Calculated properties

Ag2CuAsTe4 (space group I-4) by PET-OMAD-S (machine-learned potential) => volume per atom 29.0 Å3/atom
I4K2NaRb (space group P2/m, No. 10) by DFT-PBEsol => volume per atom 42.0 Å3/atom
cubic magnesium silicide, +2.4% uniaxial strain along [001] by DFT (LDA) => volume per atom 21.1 Å3/atom; vs experiment: unstrained Mg2Si (Fm-3m): volume = 21.22 Å³/atom (diffraction)
GaInN2 (space group R-3m, No. 166), at 6 GPa by DFT-PBEsol => volume per atom 10.7 Å3/atom
Ni4RhW (space group F-43m, No. 216) by mBEEF => volume per atom 11.4 Å3/atom
GeSi4Sn3 (space group Pmm2, No. 25), at 0.5 GPa by DFT-HSE06 => volume per atom 25.2 Å3/atom
BiO8SbV2 (space group P2, No. 3), +4.5% biaxial strain in the (100) plane by PET-OMat-S (machine-learned potential) => volume per atom 19.8 Å3/atom
P3Sb (space group R3, No. 146) by DFT-PBEsol => volume per atom 21.5 Å3/atom
Au3NbSeTe3 (space group R3m) by vdW-DF3-opt1 => volume per atom 29.1 Å3/atom
Hg4PbS4Se (space group R3m, No. 160) by optB88-vdW => volume per atom 29.0 Å3/atom
K2BaMnBr6 (space group P-3m1) by DFT-HSE06 => volume per atom 41.1 Å3/atom
AlAuTi (space group F-43m, No. 216) by DFT-r2SCAN => volume per atom 18.6 Å3/atom
C2SeSnZr4 (space group P-6m2, No. 187) by optB86b-vdW => volume per atom 17.1 Å3/atom
Al2As2In3P3 (space group R3m, No. 160), at 3 GPa by DFT-HSE06 => volume per atom 23.6 Å3/atom
CaGeSe2 (space group Pm, No. 6) by MACE-MPA-0 (machine-learned potential) => volume per atom 25.7 Å3/atom
CdPbSeTe (space group P3m1, No. 156) by DFT (LDA) => volume per atom 31.1 Å3/atom
As6Ga4In3Sb (space group Cm, No. 8) by GFN1-xTB (tight binding) => volume per atom 25.1 Å3/atom
Al2Mg2S3Te2 (space group P-3m1, No. 164), -2.4% biaxial strain in the (0001) plane by optB86b-vdW => volume per atom 23.1 Å3/atom
Pd3AgCu2 (space group P-3m1) by optB88-vdW => volume per atom 14.9 Å3/atom
IrLaSn3 (space group I4mm, No. 107) by PET-OMAD-S (machine-learned potential) => volume per atom 24.6 Å3/atom
Ti2NbC (space group C2/m) by DFT-PBEsol => volume per atom 13.9 Å3/atom
TiW3 (space group Immm, No. 71) by r²SCAN+SOC => volume per atom 15.8 Å3/atom
BBeZn (space group F-43m, No. 216) by SevenNet-l3i5 (machine-learned potential) => volume per atom 10.6 Å3/atom
BaMgOPo (space group P63mc, No. 186), +3% biaxial strain in the (0001) plane by DFT-r2SCAN => volume per atom 29.7 Å3/atom